crystal & symmetry & system & functional & remark & result & lab value \\
\hline
Mn3 S1 Se2 & #63 & - & r²SCAN & - & cell volume per atom 18.8 Å3/atom & - \\
As1 Mn1 Sb1 Sr1 & #44 & - & r²SCAN & - & cell volume per atom 25.8 Å3/atom & - \\
LiVO3 & R3c & - & r²SCAN & - & density 3.73 g/cm³; decomposition energy ΔE$_{d}$ (compound minus competing phases) 26 meV/atom; cohesive energy E$_{c}$ 5.46 eV/atom & LiVO3 (monoclinic, C2/c): density = 3.0005 g/cm³ \\
Ge1 Sc1 Zr1 & #129 & - & r²SCAN & - & cell volume per atom 20.9 Å3/atom & - \\
Ge1 Mn2 O6 Ru1 & #146 & - & r²SCAN & - & net magnetic moment μ 0.80 μB per atom & - \\
Cd1 K1 O3 Y1 & #63 & - & r2SCAN+rVV10 & - & calculated E$_{g}$ (direct) 2.47 eV & - \\
B3 Nb1 & #166 & - & r²SCAN & - & ΔE$_{f}$ -0.43 eV/atom & - \\
Li5Al3Mo2O10 & Pc & - & r2SCAN+U & the magnetic order is undecided & site magnetic moment (max.) 1.69 μ_B; μ_0M_s 0.00 T & - \\
orthorhombic KMgCl$_{3}$ & - & - & r2SCAN+rVV10 & - & ΔE$_{f}$ -2.28 eV/atom & - \\
Co2 Re1 Si2 V1 & #44 & - & r²SCAN & - & calculated band-gap energy 0.00 eV & - \\
LiScSi & P-62m & - & r²SCAN & - & density 2.59 g/cm³; decomposition energy ΔE$_{d}$ (compound minus competing phases) -17 meV/atom; cohesive energy E$_{c}$ 4.03 eV/atom; electronic density of states at the Fermi level N(E$_{F}$) 0.10 per eV per atom & - \\
MoZn7 & Fm-3m & no spin & r²SCAN & - & ΔE$_{f}$ -0.02 eV/atom & - \\
As2 Ir2 U1 & #129 & - & r²SCAN & - & net magnetic moment μ 0.00 μB per atom & - \\
PdHfS2 & Pnma & - & r²SCAN & - & density 7.83 g/cm³; decomposition energy ΔE$_{d}$ (compound minus competing phases) 90 meV/atom; cohesive energy E$_{c}$ 5.37 eV/atom & - \\
NaGeAsO5 & C2/c & - & GGA-PBEsol & - & calculated E$_{g}$ (direct) 1.94 eV & - \\
Cd1 F5 Tl3 & #129 & - & r²SCAN & - & electronic contribution to the dielectric constant from r2SCAN 3.85 & - \\
In1 Np2 Pd2 & #127 & - & GGA-PBE & - & net magnetic moment μ 0.00 μB per atom & - \\
Th4Mn6Ge4C3 & Pmmm & - & r²SCAN & the magnetic order is undecided & site magnetic moment (max.) 3.72 μ_B; μ_0M_s 0.02 T; magnitude of the spin polarisation P at the Fermi energy 6 %; min(E$_{non}$-FM) − E$_{FM}$ -196 meV per magnetic atom & - \\
Cl3 Rb1 Sr1 & #63 & - & r2SCAN+rVV10 & - & cell volume per atom 31.3 Å3/atom & - \\
Ag1 F6 Tl1 & #128 & - & HSE & - & calculated E$_{g}$ (direct) 3.32 eV & - \\
Al1 Mn2 Mo1 & #225 & - & r²SCAN & - & density 6.68 g/cm³; cohesive energy E$_{c}$ 4.06 eV/atom; electronic density of states at the Fermi level N(E$_{F}$) 0.41 per eV per atom & - \\
Cd1 F7 In1 Pb1 & #8 & - & HSE & - & cell volume per atom 16.1 Å3/atom & - \\
F2 H1 Na1 & #122 & - & GGA-PBE & - & cell volume per atom 16.9 Å3/atom & F2 H1 Na1 (R-3m): volume = 11.98 Å³/atom (diffraction) \\
Co1 Mg2 Si3 Y3 & #38 & - & r²SCAN & - & ΔE$_{f}$ -0.56 eV/atom & - \\
Cl1 Ne1 O4 Rb1 & #63 & - & r²SCAN & - & electronic contribution to the dielectric constant from r2SCAN 1.93 & - \\
KNO2 & Cm & - & HSE & - & calculated E$_{g}$ (direct) 4.57 eV & - \\
Co2MnO5 & C2/c & - & GGA-PBE & - & density 5.77 g/cm³; decomposition energy ΔE$_{d}$ (compound minus competing phases) 51 meV/atom; cohesive energy E$_{c}$ 4.92 eV/atom; electronic density of states at the Fermi level N(E$_{F}$) 0.20 per eV per atom & - \\
Ni1 O9 Ru2 Sr3 & #165 & - & HSE & - & ΔE$_{f}$ -1.95 eV/atom & - \\
Fe1 Mn1 Ni2 & #123 & - & r²SCAN & - & density 7.99 g/cm³; decomposition energy ΔE$_{d}$ (compound minus competing phases) 61 meV/atom; cohesive energy E$_{c}$ 4.44 eV/atom; electronic density of states at the Fermi level N(E$_{F}$) 0.55 per eV per atom & - \\
Ag3 O4 P1 & #8 & - & r²SCAN & - & ΔE$_{f}$ -1.21 eV/atom & Ag3 O4 P1 (P-43n): formation enthalpy = -988.31 kJ/mol, or -1.2804 eV/atom \\
Li3PtH6 & P-3m1 & - & r²SCAN & - & ΔE$_{f}$ -0.36 eV/atom & - \\
M-fergusonite DyTaO$_{4}$ & - & - & HSE & 4f levels left out & calculated E$_{g}$ (direct) 5.91 eV & - \\